First-principles data

MgSc₄C₂S [P6̄m2] / PET-OMat-S (machine-learned potential) / volume: 18 Å³/atom
Pt6AgAu3Cu4 [P1] / PET-OMAD-S (machine-learned potential) / volume: 15 Å³/atom
copper thiophosphate [P4̄3m] / SOGGA11 / volume: 17 Å³/atom [expt.: Cu3PS4 (Pmn21): volume 17.52 Å³/atom (diffraction)]
Ti3SiO8 [P3m1] / DFT-PBEsol / volume: 22 Å³/atom
CoPdNi4 [P3m1] / SevenNet-0 (machine-learned potential) / volume: 12 Å³/atom
CuGaBr₄ [C2] / PET-OMat-S (machine-learned potential) / volume: 33 Å³/atom
Nb5Ga3 [I4/mcm] / DFT-PBEsol / volume: 16 Å³/atom [expt.: volume 16.78 Å³/atom (diffraction)]
ScPtAg [P2₁/m] / PET-MAD-S 1.6 (machine-learned potential) (remark: doubtful: it relaxed to a cell whose proportions differ from the given one's by over 8%) / volume: 18 Å³/atom
MgSc2Hf [R-3m] / PET-OMat-S (machine-learned potential) / volume: 24 Å³/atom
SnGeSi8 [Cm] / DFT (r2SCAN) / volume: 22 Å³/atom
FeZn₂Al₆ [P6̄2m] / DFT-PBEsol / volume: 15 Å³/atom
Ca₃Ni₂O₆ [I4/mmm] / DFT-PBEsol / volume: 11 Å³/atom